LiIrGa2 (space group Fm-3m) by DFT (PBEsol) => lowest optical phonon at the zone centre (negative if imaginary) 149.1 cm⁻¹
ScGeSbTe₄ (space group P2) by DFT (PBEsol) => formation energy -0.4 eV/atom
SnGeSe2 (space group Pmc21), -3% uniaxial strain along [100] by rVV10 => longest distance from Se to its first shell of neighbours 2.892 Å, mean transverse strain 1.314 %
MoV₃O₈ (space group C2/m) by SevenNet-l3i5 (machine-learned potential) => lowest optical phonon at the zone centre (negative if imaginary) -122.4 cm⁻¹
MoN (space group P63/mmc) by PET-MAD-S 1.6 (machine-learned potential) => formation energy -0.5 eV/atom [experimental value: MoN (phase not stated): formation enthalpy -70 kJ/mol]
ordered Si₀.₃₇₅Ge₀.₆₂₅ (space group Pmm2), -1.5% equibiaxial strain in (100) by Tersoff (force field) => lowest optical phonon at the zone centre (negative if imaginary) 115.5 cm⁻¹
In₅TlBi₆ (space group P-4m2) by DFT (PBEsol) (remark: doubtful) => density of states within about 0.4 eV of the Fermi level 0.328 states/eV per atom
CaF2-type NiSi₂, -2.25% [110] uniaxial strain by DFT (PBE) (remark: without LO-TO splitting) => highest zone-center phonon 332 cm-1
α-cristobalite GeO₂ (space group P4₁2₁2), +0.5% [110] uniaxial strain by DFT (PBEsol) => lattice constant a 4.989 Å, lattice constant c 7.179 Å, density 3.889 g/cm³, mean distance to the nearest neighbour 1.753 Å, shortest distance from Ge to its first shell of neighbours 1.753 Å, longest distance from Ge to its first shell of neighbours 1.756 Å [experimental value: unstrained GeO2 (amorphous): density 3600 kg/m³; unstrained GeO2 (α-cristobalite type, P41212): a = 4.99, c = 7.06 Å]
1T-FeCl₂, starting from the octahedral 1T polytype by DFT (PBEsol) (remark: doubtful: it includes the strain energy of another functional's geometry) => energy relative to the R-3m structure 0.42 meV/atom
ordered Ba₀.₅Ca₀.₅Hf₀.₅Zr₀.₅O₃ (space group I-4) by MACE-MPA-0 (machine-learned potential) => formation energy -3.4 eV/atom
ZnRhP₂ (space group R3m) by PET-OMat-S (machine-learned potential) => lowest optical phonon at the zone centre (negative if imaginary) 55.19 cm⁻¹
Co₂Cu (space group P-3m1), +2% equibiaxial strain in (0001) by DFT (PBEsol) => lattice constant a 2.515 Å, lattice constant c 6.033 Å, density 9.117 g/cm³, mean distance to the nearest neighbour 2.427 Å, shortest distance from Cu to its first shell of neighbours 2.515 Å, longest distance from Cu to its first shell of neighbours 2.530 Å
α-cristobalite-like CO₂, -2.4% equibiaxial strain in (001) by HSE06@PBE => calculated band gap 9.1 eV
ordered Ga₀.₅Al₀.₅As₀.₅Sb₀.₅ (space group P3m1), -1% equibiaxial strain in (0001) by PET-MAD-S 1.6 (machine-learned potential) => volume 26 Å³/atom
KSrCO₃F (space group P-6m2), +3% [0001] uniaxial strain by r2SCAN meta-GGA (remark: doubtful) => hole mass (harmonic mean over directions) 1.954 m_e
rock-salt GeSe (space group Fm-3m), at 3 GPa by DFT (PBEsol) => calculated band gap 0.0 eV [experimental value: GeSe (Pnma) at ambient pressure: band gap 1.2 eV (optical)]
Cr3NiBi4 (space group P-3m1) by DFT-LDA => calculated band gap 0.0 eV
RuCo4Si10 (space group R-3m), -1.5% uniaxial strain along [0001] by DFT (PBE) => volume 13 Å³/atom
Th₂Pd (space group I4/mcm) by MACE-MPA-0 (machine-learned potential) => volume 27 Å³/atom [experimental value: volume 26.55 Å³/atom (diffraction)]
AlBN₂ (space group R3m) by PET-OMat-S (machine-learned potential) => volume 8 Å³/atom
InGa₃Al₂N₆ (space group P3m1) by PET-OMAD-S (machine-learned potential) (remark: without LO-TO splitting) => highest zone-center phonon 769 cm-1
antifluorite Na₂Se, -1% equibiaxial strain in (110) by DFT (PBEsol) => electron effective mass 0.23 m_e
Co5Ag2Cu (space group P3m1) by DFT (PBEsol) => formation energy 0.3 eV/atom
Ba₄Zr₂SnPbO₁₂ (space group I4/mmm), [110]–[001] shear strain: +2.25% by HSEsol => calculated band gap 2.6 eV
ordered Sr₀.₅Ca₀.₅RuO₃ (space group Fm-3m) by DFT (PBE) => density of states within about 0.2 eV of the Fermi level 0.445 states/eV per atom, spin polarisation near the Fermi level 0.87 %, largest spin moment on one atom 0.952 μB
HfW3C2 (space group P63/mmc), +2% biaxial strain in the (0001) plane, other dimensions held by DFT-LDA => density of states within about 0.4 eV of the Fermi level 0.781 states/eV per atom
Pb₂SnTiO₆ (space group Fm-3m), -2.25% (001) biaxial strain, out-of-plane dimension fixed by DFT (PBE) => electron effective mass 0.26 m_e
Nb2InC (space group P63/mmc), on the lattice of Hf2InC by DFT (PBEsol) => density of states within about 0.2 eV of the Fermi level 0.541 states/eV per atom
LaH₂F (space group P6/mmm) by PW91 => volume 18 Å³/atom
AlGa₂P₃O₁₂ (space group C2), +1% [010] uniaxial strain by HSE06@PBE => calculated band gap 6.5 eV
TaVO₄ (space group P-42₁m), NM calculation by DFT (PBEsol) => volume 11 Å³/atom